rigid-ion Morse (force field) gives Sr2ZrSnO6 (Pmm2) (remark: doubtful) a cell volume per atom of 14 Å^3/atom.

GGA-PBEsol predicts that MnCoGe (P63/mmc, No. 194) ((0001) plane strained biaxially by +2%) has a magnetization M of 1.0 μ_B/atom. Experiment gives unstrained MnCoGe (P63/mmc) a net moment of 0.927 μB/atom.

PET-OMat-S (machine-learned potential) gives TiTa2CN2 (P-3m1, No. 164) a lowest ω_opt(Γ) (< 0 if imaginary) of 86.03 cm-1.

r²SCAN predicts that Ga2AlSb3 (P3m1) (remark: without LO-TO splitting) has a highest phonon wavenumber at q = 0 (without LO–TO splitting) of 329 cm-1.